## CsAu3Te2 in P-3m1, on the lattice of CsAu3Se2
PBE0 results
computed E$_g$ (direct): 2.829 eV

## 2H-SnS2 in P-3m1, -1.5% uniaxial strain along [1-100]
PBE+D3(BJ) results
volume: 22.4 A^3/atom

## Li2ZnGe in F-43m
PET-OMat-S (machine-learned potential) results
E$_{form}$: -0.34 eV/atom

## zincblende silicon carbide, -2.4% uniaxial strain along [110], other dimensions held
GFN1-xTB (tight binding) results
hole eff. mass (directional harmonic avg.): 0.748 mₑ
E$_{strain}$: 8.645 meV/atom
axial stress under uniaxial loading (tensile positive): -10.41 GPa
lab value: unstrained SiC (3C, F-43m): hole mass = 0.45 m_e

## β-quartz-type beryllium fluoride
GW (G₀W₀@PBEsol) results
computed electronic band gap: 12.82 eV

## tetragonal ordered ZnTe$_{0.5}$Se$_{0.5}$ in P$\bar{4}$m2
r2SCAN+rVV10 results
volume: 25.3 A^3/atom

## trigonal BaAlGeH in P3m1
PBE results
volume: 21.7 A^3/atom
lab value: volume = 21.32 Å³/atom (300 K, diffraction)

## trigonal ordered Mg$_{0.5}$Zn$_{0.5}$Se in P3m1, +1% biaxial strain in the (0001) plane
PBEsol results
strain component in the direction normal to (0001): -0.780 %

## tetragonal ZrTi$_2$HfN$_4$ in P4mm, on the lattice of ZrTi2NbN4
PBEsol results
density of states within about 0.2 eV of the Fermi energy: 0.365 states/eV per atom

## diamond cubic tin, +2% uniaxial strain along [111], other dimensions held
PBEsol results
density of states within about 0.2 eV of the Fermi energy: 0.082 states/eV per atom
E$_{strain}$: 2.957 meV/atom
axial stress under uniaxial loading (tensile positive): 1.385 GPa

## hcp yttrium in P6$_3$/mmc
PBEsol results
elastic-constant Debye temperature T$_D$: 249.5 K
lab value: Debye temperature = 258 K (α, 0 K, from elastic constants)

## tetragonal TiTaSi$_2$ in P4/mmm
LDA results
density of states within about 0.2 eV of the Fermi energy: 0.651 states/eV per atom

## tetragonal ZrRuNiSi$_2$ in I$\bar{4}$m2
LAK results
remark: doubtful: it includes the strain energy of another functional's geometry
E$_{form}$: -0.77 eV/atom

## trigonal AgSn in P$\bar{3}$m1, on the lattice of AgAl
PBEsol results
remark: without LO-TO splitting
ω$_{max}$(Γ): 262 cm^-1

## trigonal PtCuAl in P3m1
SevenNet-0 (machine-learned potential) results
volume: 14.3 A^3/atom

## tetragonal AgTlI$_2$ in I4/mcm
HSE06 results
computed electronic band gap: 2.19 eV